{"formula": "Mn2AuIn", "sg": "No. 123", "case": "+2% equibiaxial strain in (110)", "xc": "PBE", "strain perpendicular to the (110) plane [%]": -1.123}
{"formula": "Mg4HfSnSi2N8", "sg": "No. 1", "xc": "revTPSS", "CBM effective mass [m_e]": 0.31}
{"formula": "ScNaF4", "sg": "No. 166", "case": "uniaxially strained by +0.8% along [0001]", "xc": "PBEsol", "remark": "doubtful", "hole eff. mass (directional harmonic avg.) [m_e]": 2.634}
{"formula": "InGaAsSb", "sg": "Pmm2", "case": "+1.5% biaxial strain in the (010) plane", "xc": "PBEsol+D3(BJ)", "mean atomic volume [Å³ per atom]": 28.0}
{"formula": "ordered Si0.5Ge0.5", "sg": "No. 160", "case": "+1% equibiaxial strain in (11-20)", "xc": "HSE06", "computed E_gap [eV]": 0.96, "experimental value": "Si0.5Ge0.5 (alloy, amorphous): optical gap 1.43 eV (film, hydrogenated a-Si,Ge:H, about 50 at.% Ge, magnetron sputtered, Tauc plot)"}
{"formula": "RbMgScN2", "sg": "No. 115", "xc": "GW (G0W0 from PBE)", "computed direct band gap [eV]": 2.996}
{"formula": "L11 CoPt", "sg": "R-3m", "xc": "PBE", "electronic DOS in a window of about ±0.2 eV centered on the Fermi energy [states/eV per atom]": 1.074, "⟨v_F⟩ [10⁵ m/s]": 3.873, "spin polarization near the Fermi level [%]": -65.16, "largest atomic spin magnetic moment [μB]": 1.922, "total energy with respect to the CsCl structure type [meV atom⁻¹]": -123.6, "experimental value": "CoPt (CuAuI type, P4/mmm): ordered moment 1.6 μB (for Co, atomically ordered)"}
{"formula": "Bi2FeAlO6", "sg": "No. 146", "xc": "SCAN", "remark": "not the ground state", "CBM effective mass [m_e]": 4.00}
{"formula": "β-molybdenum diboride", "xc": "PBEsol", "bulk resistivity × MFP, c direction [10⁻¹⁶ Ω m²]": 6.622}
{"formula": "InScAlN3", "sg": "No. 156", "xc": "PET-OMat-S (machine-learned potential)", "ΔE_f [eV/atom]": -0.95}
{"formula": "ordered Hf1.5Zr0.5CN", "sg": "No. 6", "case": "uniaxially strained by +1% along [001]", "xc": "vdW-DF-cx", "electronic DOS in a window of about ±0.2 eV centered on the Fermi energy [states/eV per atom]": 0.250}
{"formula": "GaN", "sg": "P63/mmc", "xc": "r2SCAN", "remark": "without LO-TO splitting", "highest phonon wavenumber at q = 0 (without LO–TO splitting) [cm⁻¹]": 628, "experimental value": "GaN (F-43m): highest zone-centre phonon 552 cm⁻¹"}